crystal & symmetry & case & functional & remark & result & lab value \\
\hline
orthorhombic YSeS & No. 63 & - & r2SCAN+rVV10 & - & mass per unit volume 4.82 g/cm3; E$_{hull}$ (compound itself excluded from the hull) 21 meV/atom; cohesive energy per atom 5.32 eV per atom; N(E$_F$) 0.22 per eV per atom & - \\
monoclinic La$_2$MnCrO$_6$ & No. 12 & - & r2SCAN & or more & largest principal value of the conduction-band effective mass tensor 50 m₀ & - \\
rhombohedral BiInS$_2$ & No. 166 & - & r2SCAN+rVV10 & - & formation enthalpy -0.4 eV per atom & - \\
trigonal Na$_2$SrSe$_2$ & No. 164 & - & PBEsol & - & total magnetic moment per atom 0.0 Bohr magnetons per atom & - \\
RbLiHfF6 & Pnma & - & r2SCAN & - & electronic dielectric constant 2.03; frequency of the lowest-lying optic mode at the zone centre 11 cm^-1; highest zone-centre phonon wavenumber with the longitudinal-optical (LO) correction 611 cm^-1 & - \\
2H-NbSe2 & P63/mmc & - & r2SCAN+rVV10 & - & mass per unit volume 6.22 g/cm3; cohesive energy per atom 5.07 eV per atom; N(E$_F$) 0.335 per eV per atom & density 6.3 g/cm³ \\
tetragonal ordered K$_{0.5}$Li$_{0.5}$BeF$_3$ & No. 79 & gap: HSE06, wavelength: 589, thickness: 500 & r2SCAN+rVV10 & - & computed Kane energy parameter of the lowest vertical band-to-band transition 0.01 eV & - \\
trigonal PbZnTe$_2$ & No. 156 & - & HSE06 & - & computed direct gap E$_g$^dir 1.60 eV & - \\
orthorhombic PdPt$_3$S$_4$ & No. 65 & - & r2SCAN & - & mass per unit volume 9.09 g/cm3; E$_{hull}$ (compound itself excluded from the hull) 0 meV/atom; cohesive energy per atom 4.65 eV per atom & - \\
monoclinic ZnSe$_2$O$_4$ & No. 5 & - & r2SCAN+rVV10 & - & formation enthalpy -0.9 eV per atom & - \\
PON & I212121 & - & HSE06 & without LO-TO splitting & highest optical phonon frequency at Γ 1315 cm^-1 & - \\
hexagonal KSnAs & No. 186 & - & HSE06 & - & computed band gap 1.2 eV & band gap 0.65 eV (powder, diffuse reflectance) \\
orthorhombic BaBiO$_2$Cl & No. 63 & - & r2SCAN & - & average volume per atom 22 A^3/atom & - \\
rhombohedral rubidium germanium iodide & No. 160 & - & r2SCAN+rVV10 & - & computed direct gap E$_g$^dir 0.74 eV & - \\
rhombohedral RbK2Au3As2 & R-3m & - & Boltzmann transport at a constant relaxation time (r2SCAN's bands fitted to HSE06's, with spin-orbit coupling) & - & power factor S²σ at optimal electron doping at 600 K for a relaxation time of 10 fs 36.3 μW/(cm K²); doping-optimised n-type power factor along the most favourable axis at 600 K for a 10 fs scattering time 43.4 μW/(cm K²); maximum p-type power factor at 600 K (τ = 10 fs) 31.6 μW/(cm K²); (S²σ)_max for hole doping along the highest-PF axis (CRTA, τ = 10 fs, T = 600 K) 47.9 μW/(cm K²); transport effective mass of electrons for n = 10²⁰ cm⁻³ at 600 K 0.33 m₀; Seebeck coefficient at 600 K and an electron concentration of 10²⁰ cm⁻³ in the constant relaxation time approximation -130 μV K⁻¹ & - \\
CsLuMgS3 & Cmcm & - & DD-r2SCANH with spin-orbit coupling & - & computed band gap 4.7 eV & - \\
TiAs2O7 & C2/c & - & r2SCAN & - & largest principal value of the r2SCAN BTE lattice thermal conductivity tensor at 300 K 8.16 W/mK; phonon mean free path at 50% cumulative lattice thermal conductivity at 300 K (BTE, r2SCAN) 40.2 nm; isotropic average of the lattice thermal conductivity tensor at 300 K without isotopic disorder (phonon Boltzmann equation, r2SCAN meta-GGA) 6.60 W/mK; proportion of heat-carrying phonon scattering due to four-phonon interactions in an r2SCAN BTE calculation at 300 K 11 % & - \\
trigonal Sr$_2$AcN$_2$ & No. 164 & - & r2SCAN+rVV10 & - & formation enthalpy -1.0 eV per atom & - \\
Li3In2Pb & P-3m1 & - & r2SCAN & - & mass per unit volume 6.28 g/cm3; E$_{hull}$ (compound itself excluded from the hull) 29 meV/atom; cohesive energy per atom 2.38 eV per atom; N(E$_F$) 0.29 per eV per atom & - \\
tetragonal Li$_2$B$_4$O$_7$ (lithium tetraborate) & No. 110 & - & r2SCAN & - & total magnetic moment per atom 0.0 Bohr magnetons per atom & - \\
monoclinic AgO (silver(II) oxide) & No. 14 & - & r2SCAN & - & effective mass of electrons 0.61 m₀ & - \\
CdSiP2 & I-42d & - & r2SCAN & - & conduction-band density of states effective mass 0.38 m₀; minimum directional electron effective mass 0.30 m₀; largest principal value of the conduction-band effective mass tensor 0.64 m₀; vertical energy gap from the conduction band edge to the next band up 0.65 eV; hole DOS mass 0.44 m₀; effective hole mass m$_h$* along the direction of smallest mass 0.33 m₀ & hole mass 0.7 m_e (chalcopyrite) \\
tetragonal YMo$_2$Si$_2$C & No. 123 & - & r2SCAN & - & mass per unit volume 6.21 g/cm3; E$_{hull}$ (compound itself excluded from the hull) 72 meV/atom; cohesive energy per atom 5.86 eV per atom; N(E$_F$) 0.46 per eV per atom & - \\
LuPaO4 & P4/mmm & temperature: 300 & r2SCAN & - & largest principal value of the r2SCAN BTE lattice thermal conductivity tensor at 300 K 10.91 W/mK; 300 K lattice thermal conductivity (LTC) in the lowest-κ direction from r2SCAN Boltzmann transport calculations 9.29 W/mK; lattice thermal conductivity anisotropy ratio κ$_{max}$/κ$_{min}$ at 300 K (BTE, r2SCAN) 1.17; isotropic average of the lattice thermal conductivity tensor at 300 K without isotopic disorder (phonon Boltzmann equation, r2SCAN meta-GGA) 10.38 W/mK; mean relative phonon linewidth at 300 K (BTE, r2SCAN) 2.8 %; relative coherence contribution to the lattice thermal conductivity at 300 K (BTE, r2SCAN) 5 % & - \\
orthorhombic Lu$_2$UO$_6$ & No. 71 & temperature: 300 & Boltzmann equation in PET-OMat, on a structure that the potential relaxed and DFT didn't & - & fractional contribution of the wave-like channel to κ$_{ph}$ at T = 300 K from the BTE using a machine-learning potential (MLP) 13 %; τ$_{4ph}$⁻¹/τ$_{tot}$⁻¹ for heat-carrying phonons at T = 300 K (machine-learned potential, Boltzmann equation) 6 %; phonon MFP at 50% of cumulative κ$_L$ at 300 K from the Boltzmann transport equation with an MLIP 15.0 nm & - \\
trigonal CaMn$_2$P$_2$ & No. 164 & - & a calculation of effective masses (r2SCAN on HSE06+D3's structure, without spin-orbit coupling) & - & avg. m$_h$* 0.48 m₀; effective hole mass m$_h$* along the direction of smallest mass 0.36 m₀; hole effective mass in the heaviest direction 1.29 m₀; hole DOS mass 0.88 m₀; vertical energy spacing from the valence band edge to the next band below 0.00 eV; closest approach in energy of the top valence band to the next lower band around the VBM 0.00 eV & - \\
tetragonal MgIn$_2$S$_4$ (magnesium indium sulfide) & No. 82 & - & r2SCAN & - & average volume per atom 26 A^3/atom & MgIn2S4 (Fd-3m): volume 21.80 Å³/atom (diffraction) \\
CaCo2PtO6 & Cmcm & - & r2SCAN & without LO-TO splitting & highest optical phonon frequency at Γ 653 cm^-1 & - \\
tetragonal Cu$_2$ZnSiTe$_4$ & No. 82 & temperature: 600, doping: 20 & r2SCAN & - & transport effective mass of electrons for n = 10²⁰ cm⁻³ at 600 K 0.40 m₀; complexity factor N$_v$*K* at an electron doping level of 10²⁰ cm⁻³ and T = 600 K 1.8; doping-optimised n-type power factor along the most favourable axis at 600 K for a 10 fs scattering time 24.3 μW/(cm K²); transport effective mass of holes for p = 10²⁰ cm⁻³ at 600 K 0.51 m₀; Fermi surface complexity factor at 600 K for a hole concentration of 10²⁰ cm⁻³ 1.9; (S²σ)_max for hole doping along the highest-PF axis (CRTA, τ = 10 fs, T = 600 K) 18.2 μW/(cm K²) & - \\
Sr5Ta4O15 & P-3c1 & - & r2SCAN, of the electrons alone, at long wavelengths & - & refractive index 2.049; optical anisotropy Δn 0.113 & - \\
monoclinic Na$_2$SnO$_3$ (sodium stannate) & No. 12 & - & r2SCAN+rVV10 & - & mass per unit volume 4.97 g/cm3; E$_{hull}$ (compound itself excluded from the hull) -118 meV/atom; cohesive energy per atom 4.36 eV per atom & - \\
tetragonal PaTc$_2$ & No. 141 & - & PET-OMat, Reuss's bound at 300 K (on a structure that the potential relaxed and DFT didn't) & - & K$_R$ (300 K, MLIP) 187 GPa & - \\